DFT results

1. monoclinic Ag₂MgGeO₄ (Pc): hybrid DFT (HSE06) calculated energy band gap 2.16 eV
2. rhombohedral Fe₃In₂ (R3̄m): DFT (r2SCAN) ΔH_f 0.12 eV atom⁻¹
3. tetragonal LaCo₂As₂ (I4/mmm): DFT (PBEsol) mass per unit volume 8.13 g cm⁻³, formation energy ΔE_cp relative to the most competing phases 15 meV/atom, density of states at the Fermi level 0.53 per eV per atom
4. orthorhombic AgHgBr₃ (Cmc2₁): hybrid DFT (HSE06) calculated smallest direct gap 2.09 eV
5. MoPt (Pmma), (101) surface: DFT (r2SCAN) surface energy per unit area 2.90 J m⁻²
6. rhombohedral Ba₃Y(BO₃)₃ (R3̄), (32̄1̄2)-oriented surface: DFT (r2SCAN) surface energy per unit area 0.78 J m⁻²
7. rhombohedral Ga₆Si₅ (R3̄c): DFT (r2SCAN) volume 18.9 Å³/atom
8. orthorhombic AgCd₂AlO₄ (Pmn2₁): DFT (r2SCAN) magnetic moment 0.00 μ_B/atom
9. orthorhombic CrTeBr (Pmmn): r2SCAN+rVV10 calculated energy band gap 0.00 eV
10. orthorhombic NaScP₂S₆ (Fdd2): DFT (r2SCAN) electron effective mass m* 4.96 m0
11. orthorhombic CaAuGe (Pnma): DFT (r2SCAN) volume 21.0 Å³/atom; vs experiment: volume = 20.76 Å³/atom (diffraction)
12. ZnSc2O4 (Fd-3m): HSEsol calculated smallest direct gap 4.88 eV, mass per unit volume 4.48 g cm⁻³, formation energy ΔE_cp relative to the most competing phases 40 meV/atom